First-principles data

[G0W0 with the Wannier-Mott model (from r²SCAN)] Sn2GeO6 in P42/mnm (remark: with the binding by the Wannier-Mott model): calculated optical energy gap from BSE on top of G0W0 = 3.28 eV, G0W0-BSE energy of the first direct exciton = 3.28 eV
[r²SCAN, without spin-orbit coupling, over all directions] ZnBeS2 in P41212: me* = 0.46 m_e
[r²SCAN] monoclinic RbNaGe2O5(001) in P2_1: surface energy σ = 0.34 J/m2
[r²SCAN+rVV10] monoclinic SrY2Al2Ge2Te3 in Cm: density = 4.93 g/cm3, energy relative to the most stable decomposition products = 62 meV per atom, cohesive energy = 4.45 eV atom⁻¹
[HSE06] monoclinic Ti7O11N2 in C2/m: net spin moment = 0.00 μB/atom
[r²SCAN] monoclinic La6O8(O2) in C2/m, (401) slab: surface energy σ = 0.69 J/m2
[HSE06] rhombohedral CaCN2 in R-3m: calculated bandgap energy = 4.86 eV
[r²SCAN] orthorhombic BeSc2S4 in Pnma: net spin moment = 0.00 μB/atom
[HSE06+D3] monoclinic Ru5Os3PdPt in Pm: E_f = 0.00 eV atom⁻¹
[r²SCAN] orthorhombic Ho2ScIr2Si3 in Cmcm: bulk modulus B = 136 GPa
[r²SCAN] La2C3 in I-43d, (211) surface: surface energy σ = 0.90 J/m2
[r²SCAN+rVV10] LiTlO2 in P-3m1: E_f = -1.18 eV atom⁻¹
[a calculation of effective masses (r²SCAN on HSE06's structure, without spin-orbit coupling)] orthorhombic LiZn2BS4 in Pnma: conduction-band density of states effective mass = 0.91 m_e, density of states effective mass of holes mdh = 2.26 m_e, average hole effective mass = 1.20 m_e, closest approach in energy of the next band to the lowest conduction band in the vicinity of the CBM = 0.30 eV, minimum directional electron effective mass = 0.43 m_e, effective electron mass mn* in the direction of largest mass = 0.75 m_e
[r²SCAN+rVV10] tetragonal CsNi25Sn5Te10 in P4/mmm (remark: the magnetic order is undecided): maximum local magnetic moment = 0.18 Bohr magnetons, magnetic polarization J = 0.04 T, modulus of the electron spin polarization P(EF) = 1 %, ferromagnetic stabilization energy relative to the lowest competing magnetic order = 0.0 meV per magnetic atom
[r²SCAN] orthorhombic ordered MgSe0.5S0.5 in Pmma: density = 2.92 g/cm3, cohesive energy = 3.74 eV atom⁻¹
[r²SCAN+D4] trigonal Ra2S(01-11) in P-3m1: surface energy σ = 0.30 J/m2
[PBEsol] tetragonal ScPt5Si in P4/mmm: net spin moment = 0.00 μB/atom
[HSE06+D3] tetragonal PbO in P4/n: volume per atom = 20.9 Å3/atom [measured: PbO (P4/nmm): volume 19.83 Å³/atom (295 K, diffraction)]
[HSEsol] tetragonal InZr2N2 in P4/nmm: volume per atom = 15.4 Å3/atom
[r²SCAN+U+rVV10] cubic CuReO4(111) in P-43m (remark: may be polar): surface energy σ = 0.58 J/m2
[r²SCAN] NaCu4Zn5Sn2 in P4/mbm, (201) surface: vacuum work function = 3.81 eV
[r²SCAN+rVV10] orthorhombic NaLi2Ga2O3(BO3) in Cmc2_1: bulk modulus B = 96 GPa
[r²SCAN] B2 ScPt: bulk modulus B = 151 GPa
[the study of a defect (r²SCAN, along one configuration coordinate)] gamma-CuI, substitutional Te on the I site: RT width of the acceptor PL band = 0.13 eV